DFT results

We ran DFT (r2SCAN) on SrMg2S3 [P-3m1] and found that its average volume per atom is 20.7 A^3/atom. When KMgAuTe₂ [Cmme, no. 67] is calculated with r²SCAN+rVV10, the average volume per atom is 32.1 A^3/atom. When TlLaHgTe₃ [Cmcm, no. 63] is calculated with r²SCAN+rVV10, the average volume per atom is 34.3 A^3/atom. When C2H14B2N2 [P21/c] is calculated with r²SCAN+rVV10, the average volume per atom is 7.9 A^3/atom. Experimentally, it has a volume of 8.33 Å³/atom (100 K, diffraction). We ran DFT (r2SCAN) on gamma-lithium beryllium silicate and found that its average volume per atom is 9.0 A^3/atom. Measurements on Li2BeSiO4 (Pc) find a volume of 8.88 Å³/atom (diffraction). When Cs2PbV3F12 [C2/m] is calculated with r²SCAN+U, the average volume per atom is 16.8 A^3/atom. We ran r²SCAN+rVV10 on TlHgInI₂ [P2₁/m, no. 11] and found that its average volume per atom is 35.2 A^3/atom. We ran DFT (r2SCAN) on VIr₅Al₄ [P4/mmm, no. 123] and found that its average volume per atom is 13.5 A^3/atom. We ran r²SCAN+rVV10 on CH₄FrN₃ [Pnma, no. 62] and found that its average volume per atom is 11.4 A^3/atom. When La4NiSn3 [Pmm2] is calculated with DFT (r2SCAN), the average volume per atom is 30.3 A^3/atom. When MnFe₂Ge₂ [Pmma, no. 51] is calculated with DFT (r2SCAN), the average volume per atom is 14.1 A^3/atom. When Ba₂CuSnS₅ [Cmc2₁, no. 36] is calculated with r²SCAN+rVV10, the average volume per atom is 25.0 A^3/atom. We ran DFT (r2SCAN) on MnRu₂ [Cmcm, no. 63] and found that its average volume per atom is 13.4 A^3/atom. We ran r²SCAN+rVV10 on BaCeCuSe2S [Cmcm] and found that its average volume per atom is 25.8 A^3/atom. When RhPt₇ [Fm3̄m, no. 225] is calculated with DFT (r2SCAN), the average volume per atom is 15.1 A^3/atom. We ran DFT (r2SCAN) on La₂Au₄Zn₃Ge [P4̄m2, no. 115] and found that its average volume per atom is 20.7 A^3/atom. We ran DFT (r2SCAN) on BaPtGa₃ [I4mm, no. 107] and found that its average volume per atom is 21.8 A^3/atom. When Sc₆PtSe₂ [P6̄2m, no. 189] is calculated with DFT (r2SCAN), the average volume per atom is 20.2 A^3/atom. When MgZrZnIn [Pmmm] is calculated with DFT (r2SCAN), the average volume per atom is 19.6 A^3/atom. We ran DFT (r2SCAN) on Ru₆SiP₃ [P2₁/m, no. 11] and found that its average volume per atom is 13.8 A^3/atom. We ran DFT (r2SCAN) on VW₃Mo₄ [Pmmm, no. 47] and found that its average volume per atom is 15.4 A^3/atom. We ran r²SCAN+rVV10 on Cs₄USe₄ [I4̄2m, no. 121] and found that its average volume per atom is 43.8 A^3/atom. We ran DFT (r2SCAN) on Zn₂Pt₃O₈ [C2/m, no. 12] and found that its average volume per atom is 11.6 A^3/atom. We ran DFT (r2SCAN) on Sc₆CrO₁₂ [R3̄, no. 148] and found that its average volume per atom is 10.9 A^3/atom. We ran DFT (r2SCAN) on Sc₄CS [Imma, no. 74] and found that its average volume per atom is 19.4 A^3/atom. We ran DFT (r2SCAN) on NbRhCuIn [F-43m] and found that its average volume per atom is 15.8 A^3/atom. We ran DFT (r2SCAN) on Ho₃Ni₆Ga₂ [Im3̄m, no. 229] and found that its average volume per atom is 15.4 A^3/atom. We ran DFT (r2SCAN) on Zr₈Ga₂C₃N₃ [P3̄m1, no. 164] and found that its average volume per atom is 14.6 A^3/atom. When Ra₂CeO₄ [Pbam, no. 55] is calculated with DFT (r2SCAN), the average volume per atom is 19.7 A^3/atom. When Cs₃PrNd₂Te₆ [C2/m, no. 12] is calculated with r²SCAN+rVV10, the average volume per atom is 41.3 A^3/atom. We ran r²SCAN+rVV10 on C8H17NO8 [P-1] and found that its average volume per atom is 8.0 A^3/atom. When yttrium iron borate [P3₁21, no. 152] is calculated with r²SCAN+U, the average volume per atom is 9.9 A^3/atom.